Computed values

Ni14Pd2Si16B (P1, no. 1), no spin | r²SCAN | density ρ: 6.15 g cm⁻³ | atomisation energy per atom: 5.06 eV/atom | electronic density of states at the Fermi level N(EF): 0.317 per eV per atom
SrCrHO2 (P4/mmm), (112) surface | the study of adsorption in HSE06 (starting from r²SCAN's structures) | energy of adsorption of CO from the Heyd–Scuseria–Ernzerhof (HSE06) functional: 0.05 eV
Na3AlP2 (Ibam, no. 72) | HSE06 | calculated electronic band gap: 2.17 eV
1T-TiTe2 (P-3m1) | RPA on RPBE's orbitals, for r²SCAN+D4's lowest face | E_surf (RPA): 0.19 J/m^2
(10-11) beta1-K2UF6 surface | the study of adsorption in HSE06 (starting from r²SCAN+rVV10's structures) | energy of adsorption of CO from the Heyd–Scuseria–Ernzerhof (HSE06) functional: -0.12 eV
Na3NbO4 (Pmn2_1, no. 31), no spin | r²SCAN+U+rVV10 | calculated smallest direct band-gap energy Eg,dir: 4.90 eV
NdZnAsO (P4/nmm, no. 129) | r²SCAN+rVV10 | E_f: -2.02 eV/atom
W3B2 (I41/amd) | r²SCAN | modulus of elasticity in shear: 196 GPa | Young's modulus: 495 GPa
(10-14) LuPtAs surface (P6_3/mmc, no. 194) | RPBE | RPBE molecular adsorption energy of N2: -0.19 eV
Mn12Fe17 (I-43m, no. 217) | r²SCAN | V/N: 12.4 Å³ per atom
ordered Mg0.75Cd0.25S (P-43m, no. 215) | r²SCAN | density ρ: 2.79 g cm⁻³ | energy relative to competing phases: 24 meV/atom | atomisation energy per atom: 3.69 eV/atom
Ta3Tc (P4/mmm, no. 123) | r²SCAN | V/N: 16.9 Å³ per atom
InSiS3 (P-31m, no. 162), neutral vacant S site | r²SCAN+rVV10 | vacancy-induced change in total magnetic moment: 0.00 μB
Na3GeTaSi3O12 (Cc, no. 9) | HSE06 | E_f: -2.53 eV/atom
(103) Y2HfN3 surface (Immm, no. 71) | r²SCAN | electron work function: 1.57 eV
YCu11Al (C2/m), slab: large | RPBE (remark: −1.79 eV and −2.02 eV on other faces) | adsorption energy of atomic fluorine at the GGA-RPBE level: -1.742 eV
Cs2Te (Pnma, no. 62) | r²SCAN+rVV10 | E_f: -1.26 eV/atom; vs expt.: formation enthalpy -363 kJ/mol (at 298.15 K, by solution calorimetry)
Y5HfN6 (C2/m) | r²SCAN | K0: 186 GPa
TmNi2Si2 (I4/mmm, no. 139) | r²SCAN | E_f: -0.88 eV/atom
(021) ScPtCd surface (Cmcm, no. 63) | r²SCAN | electron work function: 3.47 eV
BiInO4 (P21/c), (11-1) surface | r²SCAN | ionization potential: 7.47 eV
(30-31) ScIr3B2 surface (P6/mmm, no. 191) | r²SCAN (remark: perhaps lowered by a distortion) | E_surf: 1.97 J/m^2
PrGd7Ga8O24 (Cm, no. 8) | r²SCAN | density ρ: 8.03 g cm⁻³ | energy relative to competing phases: 24 meV/atom
Be16PbGe8Si7P32 (I-4, no. 82) | r²SCANh | magnetic moment per atom: 0.00 μ_B/atom